Dy2Mn2Si3Tm (Cmcm) | PBE | atomic volume: 19.0 Å³ per atom
GeN2Zr (R-3m) | PBE | K0: 153 GPa
C2GeSn2 (R3m) | rVV10 | calculated band gap: 0.00 eV
HfO6Sr2Zr (I4/m) | r2SCAN (remark: doubtful: it includes the strain energy of another functional's geometry) | relative energy E_rel (reference: Amm2 structure): -33.82 meV per atom
alpha-elemental magnesium | r2SCAN+D3(BJ) | atomic volume: 22.0 Å³ per atom [experiment: volume = 23.24 Å³/atom (diffraction)]
BFePd (Cm) | PBE | average DOS within approximately ±0.4 eV of the Fermi level: 0.665 states/eV per atom | spin polarisation near the Fermi level: -43.38 % | maximum site-projected spin moment: 2.443 μB
GeSi3C3Sn (P3m1) | rev-vdW-DF2 | atomic volume: 14.3 Å³ per atom
Br3Cl3K2Ru (R3m) | MACE-MPA-0 (machine-learned potential) (remark: without LO-TO splitting) | highest optical phonon frequency at Γ: 281 cm-1
Mo3S8W (Pmm2), +3.6% shear strain between [100] and [010] | PBE+D3(BJ) | lowest zone-center optical phonon frequency (negative if imaginary): 29.72 cm-1 | average ε∞: 12.49 | isotropically averaged refractive index n(λ → ∞): 3.534
AlGaLi2O4 (P-3m1) | PBEsol | calculated minimum direct band gap: 3.236 eV
GeSn2Te3 (P-3m1) | PET-OMat-S (machine-learned potential) | atomic volume: 30.8 Å³ per atom
AgInS2 (R3m) | HSE06@PBE | calculated band gap: 1.41 eV [experiment: AgInS2 (phase not stated): band gap = 1.95 eV]
LuTaO4 (P-4m2) | r2SCAN | calculated minimum direct band gap: 3.097 eV
S2SeTeTi2 (P3m1) | r2SCAN+rVV10 | average DOS within approximately ±0.2 eV of the Fermi level: 0.310 states/eV per atom
C4GeSi5 (Imm2), -0.75% biaxial strain in the (001) plane | r2SCAN | longest Ge–neighbour distance in the first coordination sphere: 2.283 Å | out-of-plane strain ε⊥ for the (001) orientation: 0.570 %
MoNbS4, two-dimensional structure | GFN1-xTB (tight binding) | calculated band gap: 0.00 eV
HfO6SnSrTi (F-43m) | PBE | atomic volume: 13.2 Å³ per atom
β-Si3N4 (P63/m) | r2SCAN (remark: doubtful: it includes the strain energy of another functional's geometry) | formation energy from the elements: -1.27 eV per atom [experiment: formation enthalpy = -828 kJ/mol (powder, 298.15 K, fluorine combustion calorimetry)]
HfGeO4 (hafnium germanate) (P-4m2) | HSE06 | calculated band gap: 2.47 eV
NbP (niobium monophosphide) (I41md), -0.5% biaxial strain in the (001) plane | PBEsol | out-of-plane strain ε⊥ for the (001) orientation: 0.571 %
Ni3Cu5 (P2/m), -0.75% biaxial strain in the (010) plane | PBE | atomic volume: 11.4 Å³ per atom
AgCuCr2O4 (C2/m) | r2SCAN0 | calculated band gap: 4.15 eV
NbS2 (niobium(IV) sulfide), two-dimensional structure | GFN1-xTB (tight binding) (remark: without LO-TO splitting) | highest optical phonon frequency at Γ: 348 cm-1
Sb2SeTe2, two-dimensional structure, -1.5% uniaxial strain along a shortest lattice vector | SevenNet-0 (machine-learned potential) | ΔE vs. the undeformed cell: 0.722 meV per atom | in-plane uniaxial stress (+ tensile, − compressive): -0.478 N/m
MoO6W (Pm), +3% biaxial strain in the (001) plane | rVV10 (remark: doubtful) | orientationally averaged effective hole mass (harmonic average): 1.986 m_e | ΔE vs. the undeformed cell: 17.23 meV per atom
ZnTe (P6222) | PET-OMAD-S (machine-learned potential) | lowest zone-center optical phonon frequency (negative if imaginary): 46.81 cm-1
AsNbPTa (Imm2) | PBE | formation energy from the elements: -0.80 eV per atom
Cd3O10Se3 (P21), -3% biaxial strain in the (010) plane | PBE0@PBE | calculated minimum direct band gap: 5.752 eV [experiment: unstrained Cd3O10Se3 (P21): band gap = 4.39 eV (298 K, UV-vis diffuse reflectance)]
scheelite strontium tungsten oxide, -4.5% biaxial strain in the (001) plane | LDA | calculated band gap: 4.48 eV
O6Pb2SnZr (P4/mmm) | SevenNet-0 (machine-learned potential) | formation energy from the elements: -1.91 eV per atom
O4TaV (P-4m2) | AM05 | maximum site-projected spin moment: 1.838 μB
rutile vanadium(IV) oxide, spins alternating (101) planes | LDA | magnetization M: 0.00 Bohr magnetons per atom